First-principles data

Task: estimate the DFT-r2SCAN result for SrCu2Ga3 (space group Cmcm).
Answer: V/N 18 Å3/atom

Task: estimate the r2SCAN+rVV10 result for Cd2TeS (space group Pmc21).
Answer: V/N 30 Å3/atom

Q: What does r2SCAN+rVV10 give for EuBiO2Br2 (space group P4mm)?
A: The V/N is 20 Å3/atom.

In experiments on LaFeGe3 (I4mm), the volume is 19.01 Å³/atom (295 K, diffraction).
Q: What does DFT-r2SCAN give for LaFeGe3 (space group I4mm)?
A: The V/N is 19 Å3/atom.

Task: estimate the DFT-r2SCAN result for Pt5GeP (space group P4/mmm).
Answer: V/N 15 Å3/atom

Task: estimate the DFT-r2SCAN result for Ta7Cr (space group R-3m).
Answer: V/N 18 Å3/atom

Q: What does r2SCAN+rVV10 give for Ba3As2 (space group Pnma)?
A: The V/N is 37 Å3/atom.

Task: estimate the HSEsol result for GaGeO3 (space group P-31m).
Answer: V/N 12 Å3/atom

Task: estimate the r2SCAN+rVV10 result for CsTl4Bi2 (space group P42/mnm).
Answer: V/N 36 Å3/atom

Task: estimate the DFT-r2SCAN result for Mg3Nb2O8 (space group C2/m).
Answer: V/N 13 Å3/atom

Q: What does DFT-PBEsol give for PrNiSi2 (space group Cmcm)?
A: The V/N is 17 Å3/atom.

In experiments on AgNbO3 (Pbcm), the volume is 12.15 Å³/atom (292 K, diffraction).
Task: estimate the r2SCAN+rVV10 result for AgNbO3 (space group C2/m).
Answer: V/N 14 Å3/atom